Calculated properties

RPBE gives Co2PtSi6 [Immm] a calculated band-gap energy of 0.00 eV.

PW91 gives CsAuSe [Cmcm] (under uniaxial strain of +2.4% in the [100] direction) a calculated band-gap energy of 1.70 eV.

PBE predicts that LiWRu2 [Fm-3m] has a calculated band-gap energy of 0.00 eV.

RPBE predicts that LuAlO3 [Cm] has a calculated band-gap energy of 2.43 eV.

PBE gives brownmillerite-type Sr2In2O5 a calculated band-gap energy of 0.99 eV.

PBEsol gives HfTi3O8 [C222] (at 4 GPa) a calculated band-gap energy of 2.24 eV.

GW (G₀W₀@PBE) predicts that zinc-blende GaAs [F-43m] (-3% uniaxial strain along [111]) has a calculated band-gap energy of 0.33 eV. When unstrained GaAs (cubic, F-43m) is measured, the band gap is 1.4 eV (298 K).

MS2 predicts that SnGeO2Se2 [Cmmm] has a calculated band-gap energy of 0.00 eV.

PBE+D3(BJ) gives W3MoTeSe7 [Pm] (+1.5% equibiaxial strain in (001)) a calculated band-gap energy of 0.00 eV.

PBE predicts that InGa2N3 [Cm] (-2% equibiaxial strain in (001)) has a calculated band-gap energy of 0.82 eV.

GW (G₀W₀@PBE) gives PbF2 [Fm-3m] a calculated band-gap energy of 6.47 eV. Measurements on it find a band gap of 5.0 eV (cubic).

PBEsol predicts that MgGeO3 [C2/m] (+2% biaxial strain in the (001) plane, other dimensions held) has a calculated band-gap energy of 2.59 eV. As measured, unstrained MgGeO3 (Pbca) has an optical gap of 5.68 eV (polycrystal, 295 K, diffuse reflectance).

PBE predicts that MgAlPO5 [P21/c] (+3.38% shear strain between [010] and [001]) has a calculated band-gap energy of 5.16 eV.

GW (G₀W₀@PBE) predicts that cubic CsSnBr3 [Pm-3m] has a calculated band-gap energy of 1.10 eV.

PBEsol predicts that BaTiNi2Sb2 [R3m] (under uniaxial strain of +1% in the [0001] direction) has a calculated band-gap energy of 0.00 eV.

PBE gives MgPt [P213] (-1.5% (001) biaxial strain, out-of-plane dimension fixed) a calculated band-gap energy of 0.00 eV.

r2SCAN predicts that Ti2NbVO8 [Cmm2] has a calculated band-gap energy of 0.00 eV.

LDA predicts that Hf3Zr [Pmm2] has a calculated band-gap energy of 0.00 eV.

HSE06@PBE predicts that beta-stannous selenide has a calculated band-gap energy of 0.54 eV. Measurements on SnSe (orthorhombic distorted rock salt) find a band gap of 0.9 eV (300 K, indirect).

PBE+D4 gives CuInO2 [Pna21] a calculated band-gap energy of 0.42 eV.

GFN1-xTB (tight binding) predicts that C7Sn [P3m1] has a calculated band-gap energy of 0.00 eV.

rSCAN predicts that CoNiSi4 [I41/amd] (+1.6% [110] uniaxial strain, lateral dimensions fixed) has a calculated band-gap energy of 0.00 eV.

B3LYP predicts that GeSi3O8 [C2] (-3% uniaxial strain along [001]) has a calculated band-gap energy of 6.94 eV.

HSEsol gives Se (elemental selenium) [C2/m] a calculated band-gap energy of 0.00 eV. In experiments on Se (P3121), the band gap is 1.79 eV.

PBE predicts that Hf3Se4Te2 [P-3m1] (on the lattice of Pt3Se4Te2) has a calculated band-gap energy of 0.00 eV.

GW (G₀W₀@PBE) predicts that moschelite (dimercury diiodide) [I4/mmm] (at 1 GPa) has a calculated band-gap energy of 2.01 eV. In the lab, HgI (I4/mmm) shows a band gap of 2.37 eV (at 300 K, by optical absorption, on a single crystal).

HSEsol predicts that CuPt-ordered In2AsSb [R3m] has a calculated band-gap energy of 0.00 eV. Experimentally, InAs0.50Sb0.50 (alloy, zinc blende, F-43m) has a band gap of 0.11 eV (film, 5 K, magneto-infrared transmission).

vdW-DF-C09 predicts that Ni3Ru4 [I4/mmm] has a calculated band-gap energy of 0.00 eV.

vdW-DF predicts that BVO4 [I-4] (under uniaxial strain of +0.8% in the [110] direction) has a calculated band-gap energy of 2.79 eV.

r²SCAN+rVV10 predicts that Sr2TiSnO6 [C2/m] has a calculated band-gap energy of 3.20 eV.

PBE0@PBE predicts that WMoS4 [P-6m2] (-1.5% biaxial strain in the (0001) plane) has a calculated band-gap energy of 1.98 eV. When unstrained WMoS4 (alloy, P63/mmc) is measured, the band gap is 1.4 eV (photoluminescence at ambient conditions).

WC predicts that Mo6PbSe4S4 [P-1] (-0.5% equibiaxial strain in (001)) has a calculated band-gap energy of 0.00 eV.